We ran PBE+D3(BJ) on rock salt SnP [Fm-3m] (remark: without LO-TO splitting) and found that its highest phonon wavenumber at q = 0 (without LO–TO splitting) is 136 cm^-1.
We ran PBEsol+SOC on SnGe3 [P3m1] (+4.5% [1-100]/[0001] shear strain) and found that its density of states N(E) averaged over approximately EF ± 0.2 eV is 0.103 states/eV per atom.
When AgInPCl [P3m1] (biaxially strained by +3% in the (10-10) plane) is calculated with HSE06@PBE, the calculated electronic band gap is 1.2 eV.
We ran LDA on TaSi2 [I4/mmm] and found that its density of states N(E) averaged over approximately EF ± 0.2 eV is 0.286 states/eV per atom.
When an isolated sheet of C (uniaxial Δa/a0 = +1.5%, with a the shortest lattice vector) is calculated with PET-MAD-S 1.6 (machine-learned potential), the E_strained − E_unstrained is 5.261 meV atom⁻¹ and the uniaxial stress as force per unit width (positive for tension) is 4.256 N/m.
When MnAs2O6 [P-31m] (ε_[11-20] = -1.6%, uniaxial) is calculated with PBE, the total magnetic moment per atom is 0.6 μB/atom.
When CuAu-ordered GaAlAs2 [P-4m2] (biaxially strained by +2% in the (001) plane) is calculated with PBE, the cell parameter a is 4.144 Å, the c is 5.627 Å, the crystallographic density Dx is 4.237 g/cm^3, the average nearest-neighbour interatomic distance is 2.501 Å, the distance from gallium to the closest atom in its first coordination shell is 2.511 Å and the longest center-to-vertex distance in the Ga coordination polyhedron is 2.511 Å.
When Mn2CoNi [P2/m] (+1.2% biaxial strain in the (001) plane) is calculated with MEAM (force field), the E_strained − E_unstrained is 2.968 meV atom⁻¹ and the mean biaxial stress (tension positive) is 3.317 GPa.
When S [P3_221] is calculated with r2SCAN (remark: doubtful: it relaxed to a cell whose proportions differ from the given one's by over 8%), the cell volume per atom is 27 Å³/atom. In the lab, S (Fddd) shows a volume of 25.32 Å³/atom (diffraction).
We ran HSEsol on LiHTaNbO6 [R3] and found that its calculated electronic band gap is 4.4 eV.
When zinc-blende AlP [F-43m] is calculated with PBE, the one-third of the trace of the high-frequency dielectric tensor is 8.158, the n_avg (long-wavelength limit, mean over directions) is 2.856 and the birefringence Δn (ne − no) is 0.000. As measured, it has an electronic permittivity of 7.54 and a refractive index of 3 (zincblende, 298 K).
When MgZn4O8 [F-43m] is calculated with MACE-MPA-0 (machine-learned potential) (remark: without LO-TO splitting), the highest phonon wavenumber at q = 0 (without LO–TO splitting) is 513 cm^-1.
When LiIn3 [Pm-3m] is calculated with PBEsol, the bulk modulus B is 42 GPa.
When rock salt NbC (biaxially strained by -4.5% in the (111) plane) is calculated with MEAM (force field), the frequency of the lowest Γ-point optical mode (negative values denote imaginary frequencies) is 458.9 cm^-1.
When Co2GaO4 [I4_1/amd] is calculated with PBE+U, the maximum atom-resolved spin moment is 2.940 μ_B.
We ran PET-OMAD-S (machine-learned potential) on IrPdGe2 [Pmc2_1] and found that its formation energy per atom is -0.4 eV/atom.
When Zr2TiN3 [P-3m1] is calculated with r2SCAN, the calculated electronic band gap is 0.0 eV.
When HfZr4NbN6 [Cm] is calculated with PET-MAD-S 1.6 (machine-learned potential), the Voigt–Reuss–Hill shear modulus is 119.5 GPa, the VRH Young's modulus is 302.6 GPa, the ν (Hill average) is 0.267, the aggregate compressional wave velocity VP is 6.684 km s⁻¹, the transverse wave speed cT in a polycrystalline solid is 3.771 km s⁻¹ and the Debye temperature ΘD from the average sound velocity is 547.5 K.
When Mn3S2Se [I-4m2] (spin-paired calculation) is calculated with LDA, the density of states N(E) averaged over approximately EF ± 0.4 eV is 1.198 states/eV per atom.
We ran HSEsol on KBiTi2O6 [Fm-3m] and found that its calculated minimum vertical band gap is 3.202 eV. When K0.5Bi0.5TiO3 (alloy, P4mm) is measured, the optical gap is 3.01 eV (ceramic, direct, (αhν)^2 plot, UV-visible Tauc plot).
When Cd3ZnSe2Te2 [Cm] is calculated with HSE06@PBE, the calculated electronic band gap is 1.2 eV.
When Mo2Se3Te [P3m1] (-1% uniaxial strain along [11-20]) is calculated with HSE06@PBE, the calculated electronic band gap is 1.0 eV. When Mo2Se3Te (alloy, P63/mmc) is measured, the optical gap is 1.42 eV (1 layer, photoluminescence peak).
We ran PBEsol on CdZnSeTe [R3m] and found that its cell parameter a is 3.949 Å, its c is 20.03 Å, its crystallographic density Dx is 7.080 g/cm^3 and its average nearest-neighbour interatomic distance is 2.754 Å.
We ran PBEsol on Zn3STe2 [C222] (biaxially strained by +1.2% in the (001) plane) and found that its cell volume per atom is 25 Å³/atom.